Calculated properties

InS in F-43m, No. 216 (at p = 1.5 GPa) was studied in DFT-r2SCAN, where its V/N equals 29.5 Å³ per atom. Experimentally, InS (Pnnm) at ambient pressure has a volume of 23.29 Å³/atom (diffraction).
PbMgAsO4F in C2/c, No. 15 was studied in SevenNet-0 (machine-learned potential), where its lowest optical phonon frequency at Γ (imaginary shown as negative) equals 31.82 cm-1.
Mg3Y4Sn in R-3m, No. 166 (-1.6% axial strain in the [11-20] direction) was studied in DFT-PBEsol, where its near-Fermi-level density of states (DOS, window half-width ≈ 0.2 eV) equals 0.779 states/eV per atom, its strain energy equals 1.341 meV per atom and its longitudinal stress in uniaxial tension (+) or compression (−) equals -1.067 GPa.
Within DFT-r2SCAN, LuAgSi in P-62m, No. 189 (+1.12% [1-100]/[11-20] shear strain) is found to have a theoretical energy band gap of 0.00 eV.
C14H16Cl2N2O6 in P-1 was studied in HSE06+D3(BJ) (remark: doubtful), where its directionally averaged hole effective mass (harmonic mean) equals 5.258 m₀.
Within rVV10, GeCl2F3I in Cmce, No. 64 is found to have a V/N of 22.9 Å³ per atom.
Within PBEsol+DMFT, Hf2VSe3Te3 in P3m1, No. 156 is found to have a maximum long-time d-shell magnetic moment in the paramagnetic phase of 1.502 μ_B, a largest equal-time local magnetic moment of any d shell of 2.253 μ_B and a ratio of the quasiparticle effective mass to the band mass of 2.495.
B1 CeN was studied in DFT-PBEsol, where its near-Fermi-level density of states (DOS, window half-width ≈ 0.2 eV) equals 1.216 states/eV per atom and its avg. Fermi velocity vF equals 2.365 10⁵ m/s.
Within TM, CaBi2O6 in P-31m, No. 162 ((10-10) plane strained biaxially by +1%) is found to have a directionally averaged hole effective mass (harmonic mean) of 3.811 m₀.
Within vdW-DF-cx, InCuSe in R-3m (remark: doubtful: it includes the strain energy of another functional's geometry) is found to have an enthalpy of formation of 0.15 eV per atom.
CSe2 in Pa-3, No. 205 (at p = 0.5 GPa) was studied in evGW0@PBEsol, where its theoretical min. direct gap equals 4.345 eV.
Al4NP2As in P3m1 was studied in DFT-HSE06, where its theoretical energy band gap equals 0.50 eV.
In6Se5S in P3m1 was studied in PET-OMAD-S+D3(BJ) (machine-learned potential) (remark: without LO-TO splitting), where its ω_max(Γ) equals 265 cm-1.
In2HfC in P6_3/mmc, No. 194 was studied in BEEF-vdW, where its theoretical energy band gap equals 0.00 eV.
Hg2PbBi5 in Cm, No. 8 was studied in DFT-HSE06, where its theoretical energy band gap equals 0.00 eV.
Cr2MoVN4 in P-6m2, No. 187 was studied in DFT-PBEsol, where its V/N equals 8.5 Å³ per atom.